{"formula": "AlP", "sg": "I4mm", "xc": "GGA-PBEsol", "Debye temperature from elastic wave velocities [K]": 490.7, "experimental value": "AlP (F-43m): Debye temperature = 687 K (300 K)"}
{"formula": "SnIrSe4", "sg": "C2/m", "case": "-1.6% biaxial strain in the (100) plane", "xc": "rVV10", "remark": "without LO-TO splitting", "maximum zone-center phonon frequency (no LO-TO splitting) [cm^-1]": 204}
{"formula": "MoN", "sg": "P63/mmc", "case": "+2.4% biaxial strain in the (10-10) plane, other dimensions held", "xc": "PET-OMAD-S (machine-learned potential)", "strain energy E_s [meV/atom]": 27.88, "direction-averaged in-plane stress σ_ip (positive for tension) [GPa]": 17.99}
{"formula": "CaKAs", "sg": "P4/nmm", "xc": "GGA-PBEsol", "theoretical E_gap [eV]": 1.44}
{"formula": "W5Ti4", "sg": "P-3m1", "xc": "EAM (force field)", "minimum optical phonon frequency ω_min at the Γ point (imaginary modes negative) [cm^-1]": 102.4}
{"formula": "HfSn3O8", "sg": "P-4m2", "case": "at 2.5 GPa", "xc": "HSE06 hybrid DFT", "theoretical E_gap [eV]": 4.17}
{"formula": "Al3GaInP5", "sg": "Imm2", "case": "-1% biaxial strain in the (001) plane", "xc": "GGA-PBEsol", "strain energy E_s [meV/atom]": 1.628, "direction-averaged in-plane stress σ_ip (positive for tension) [GPa]": -1.238}
{"formula": "Co4SbAs3S4", "sg": "P1", "xc": "PET-OMat-S+D3(BJ) (machine-learned potential)", "formation energy from the elements [eV/atom]": -0.55}
{"formula": "SnHgCu2S4", "sg": "I-42m", "case": "-1.6% uniaxial strain along [100]", "xc": "MACE-MPA-0 (machine-learned potential)", "remark": "without LO-TO splitting", "maximum zone-center phonon frequency (no LO-TO splitting) [cm^-1]": 317}
{"formula": "lithium niobate-type ZnGeO3", "case": "+1.8% shear strain between [1-100] and [11-20]", "xc": "MACE-MPA-0 (machine-learned potential)", "strain energy E_s [meV/atom]": 1.004, "stress in shear [GPa]": 1.796}
{"formula": "8H-ZnS", "xc": "HISS", "remark": "without LO-TO splitting", "maximum zone-center phonon frequency (no LO-TO splitting) [cm^-1]": 356, "experimental value": "ZnS (F-43m): highest zone-centre phonon = 277 cm⁻¹ (Raman scattering at room temperature)"}
{"formula": "CoNb2", "sg": "I4/mcm", "case": "-1.5% biaxial strain in the (110) plane", "xc": "HSE06 hybrid DFT", "minimum optical phonon frequency ω_min at the Γ point (imaginary modes negative) [cm^-1]": 119.0}
{"formula": "infinite-layer CuSrO2", "sg": "P4/mmm", "xc": "PBEsol+DMFT", "largest long-lived d-shell local moment in the paramagnetic state [Bohr magnetons]": 0.167, "max. instantaneous d moment [Bohr magnetons]": 0.751, "mass enhancement m*/m": 1.609}
{"formula": "Cr4Ti4C3N", "sg": "I4mm", "xc": "HSE06 hybrid DFT", "formation energy from the elements [eV/atom]": -0.48}
{"formula": "CaBeF4", "sg": "I41/a", "case": "+1.8% shear strain between [110] and [001]", "xc": "r2SCAN meta-GGA", "theoretical minimum direct energy gap [eV]": 9.076}
{"formula": "GaTe", "sg": "R-3m", "case": "+1.5% uniaxial strain along [11-20], other dimensions held", "xc": "rev-vdW-DF2", "remark": "doubtful: the gap is so narrow that the bands may be crossed or inverted", "theoretical E_gap [eV]": 0.03, "experimental value": "unstrained GaTe (C2/m): band gap = 1.66 eV (298 K)"}